{"compound": "Hf2Si2SeS", "space_group": "P4mm", "system": "+1% uniaxial strain along [001]", "method": "MACE-MPA-0 (machine-learned potential)", "E(ε) − E(0) [meV/atom]": 0.690, "stress along the uniaxial loading direction (positive for tension) [GPa]": 1.201}
{"compound": "trigonal MgGe2ZrO5", "space_group": "P3m1, no. 156", "method": "optB88-vdW", "remark": "doubtful", "m_e* [m₀]": 0.74}
{"compound": "ZrSSe", "system": "two-dimensional structure", "method": "optB88-vdW", "remark": "doubtful", "ionization potential (IP) [eV]": 6.15}
{"compound": "Bi2SeTe2", "system": "two-dimensional structure", "method": "r2SCAN", "remark": "doubtful", "ionization potential (IP) [eV]": 6.18}
{"compound": "TlAlH4", "space_group": "C2/c", "method": "r2SCAN", "m_e* [m₀]": 0.43}
{"compound": "monoclinic VMoCl4", "space_group": "P2/m, no. 10", "method": "LDA", "remark": "doubtful: it includes the strain energy of another functional's geometry", "formation energy from the elements [eV atom⁻¹]": -0.98}
{"compound": "wurtzite BP", "lab value": "BP (F-43m): smallest direct gap = 4.25 eV (film, photo- and electroreflectance)", "method": "r²SCAN+rVV10", "calculated minimum vertical band gap [eV]": 2.931}
{"compound": "rhombohedral Sr2BN2Br", "space_group": "R-3m, no. 166", "system": "-2% (0001) biaxial strain", "method": "PET-OMat-S (machine-learned potential)", "volume [Å3/atom]": 21.7}
{"compound": "La3Mn5ZrO14", "space_group": "P321", "method": "r2SCAN", "highest spin moment of any atom [μB]": 4.060}
{"compound": "cubic PbMgFeH6", "space_group": "F-43m, no. 216", "method": "PBE", "m_e* [m₀]": 0.79}
{"compound": "rhombohedral Ti3Mo3Co7", "space_group": "R3m, no. 160", "system": "-1.5% (11-20) biaxial strain", "method": "MACE-MPA-0 (machine-learned potential)", "volume [Å3/atom]": 12.7}
{"compound": "monoclinic InGa5P3As3", "space_group": "Pm, no. 6", "method": "PBEsol", "harmonic mean of the directional hole effective masses [m₀]": 0.124}